Computed values

Ag3CuS2 [R-3m, No. 166] | DFT (PBEsol) | lattice parameter along the a axis: 7.767 angstrom | c-axis length: 8.049 angstrom | mass per unit volume: 5.345 g/cm3 | mean nearest-neighbor separation: 2.207 angstrom [measured: Ag3CuS2 (jalpaite, I41/amd): density 6.78 g/cm³ (X-ray density)]
AlAs5GaIn3 [Imm2, No. 44], on the lattice of In3GaAlP5 | hybrid DFT (HSE06) | calculated lowest direct band-gap energy E_dir: 1.550 eV
scandium oxybromide [Pmmn, No. 59] | r2SCAN+D3(BJ)-ATM | atomic volume: 20.3 Å3/atom [measured: volume 20.36 Å³/atom (293 K, diffraction)]
AlCuHg2Te4 [I-42m, No. 121] | DFT (LDA) | lowest optical phonon frequency at Γ (imaginary shown as negative): 31.60 cm⁻¹
AlAs4GaInY [Pm, No. 6] | DFT (PBEsol) (remark: doubtful) | average ε∞: 12.09 | long-wavelength refractive index n∞ averaged over polarisation directions: 3.478
Cd4PbSeTe4 [Imm2, No. 44] | PET-MAD-S 1.6+D3(BJ) (machine-learned potential) (remark: doubtful: the cell and its end members may not have kept one structure) | energy relative to the composition-weighted average of PbCd4Te5 and PbCd4Se5 in their Imm2 forms: 0.625 meV per atom
BrSTb [Pmmn, No. 59] | r2SCAN+D3(BJ) (remark: not the ground state) | ΔEf: -2.48 eV per atom
alpha-cadmium diphosphide | hybrid DFT (HSE06) | calculated lowest direct band-gap energy E_dir: 2.474 eV [measured: CdP2 (P43212): band gap 2.02 eV (single crystal, 293 K)]
Cu2In3PdY3 [P-62m, No. 189] | PET-MAD-S 1.6 (machine-learned potential) (remark: doubtful: it relaxed to a cell whose proportions differ from the given one's by over 8%) | bulk modulus B0: 75 GPa
barium cuprate [Cmcm, No. 63] | MACE-MPA-0 (machine-learned potential) | ΔEf: -1.72 eV per atom
GaAl5P5As [Cm], +2% biaxial strain in the (001) plane, other dimensions held | DFT (r2SCAN) | calculated lowest direct band-gap energy E_dir: 2.176 eV
Ca2La2Zn [Cmcm, No. 63] | DFT (PBEsol) | atomic volume: 31.9 Å3/atom